formula; symmetry; system; method; remark; ionization energy [eV]; lab value
Ga2AlAs3; Imm2; (010) face, thickness t = 18.1 Å; r2SCAN; -; 5.35; -
wurtzite InP; P63mc; (10-10) surface, 14.4 Å film; PBEsol; -; 5.14; InP (F-43m): ionisation energy = 5.7 eV (photoemission threshold)
Cs2O; R-3m; (11-20) surface, 10.7 Å film; revPBE; -; 1.95; -
GaAl2PAs2; Imm2; (010) face, thickness t = 18.0 Å; LAK; -; 5.63; -
ordered Sn0.5Ge0.5S0.5Se0.5; Pm; sheet, 2 ML; rev-vdW-DF2; doubtful; 5.07; -
NaBiS2; R-3m; (11-20) face, thickness t = 6.0 Å; r2SCAN; -; 4.58; -
tolbachite (CuCl2); C2/m; sheet, 3 layers; PBE+D3(BJ); -; 6.59; -
AlH3; Pnnm; (010) face, thickness t = 11.0 Å; SCAN; -; 6.58; -
r-BN; R3m; sheet, 3 ML; vdW-DF-C09; doubtful; 5.64; -
PbSnTe2; R-3m; (11-20) face, thickness t = 4.5 Å; PBE; -; 4.70; -
B2NP; -; (11-20) film, about 7 Å thick (on the ordered crystal's own axes), with As for the outermost P; PBEsol; -; 4.85; -
CaMg2Sb2; -; (0001) film, t ≈ 8 Å, outermost Mg atoms replaced with Pb; PBE; -; 3.23; -
α-GeS; -; sheet, 3 ML; PBE0@PBE; -; 5.58; GeS (orthorhombic (GeS-type, Pnma)): ionisation energy = 5.7 eV (photoemission)
ordered CdS0.6Se0.4; R3m; (11-20) face, thickness t = 8.5 Å; PBE+D3(BJ); -; 5.80; -
BiNbO4; P2/c; (010) surface, 11.5 Å film; PBE; -; 7.01; -
trirutile MgTa2O6; -; (001) face, thickness t = 4.6 Å; LDA; -; 7.70; -
Ge2SeTe; Cm; (010) surface, 8.1 Å film; HSE06; -; 5.21; -
Sb2Se3; Pnma; sheet, 1 layer thick; PBE+D3(BJ); -; 5.16; Sb2Se3 (orthorhombic, Pbnm setting, Pnma): ionisation energy = 5.13 eV ((100) face, XPS valence band edge and secondary electron cut-off)
PbSnSe2; R-3m; (11-20) face, thickness t = 4.3 Å; revTPSS; -; 4.67; -
Pb3SSeTe; P3m1; (11-20) face, thickness t = 6.4 Å; PBEsol; -; 4.34; -
BiSbS3; P21/m; sheet, 2 ML; r2SCAN+D3(BJ)-ATM; -; 6.02; -
PbGeO3; C2/m; (001) surface, 6.7 Å film; LDA; -; 6.09; -
PbBr2; Pnma; sheet, 1 layer thick; HSE06@PBE; -; 7.59; -
Bi5SbTe9; -; neutral tellurium vacancy (site 7 of 9) in a sheet, 30-atom supercell; PBEsol; doubtful; 4.86; -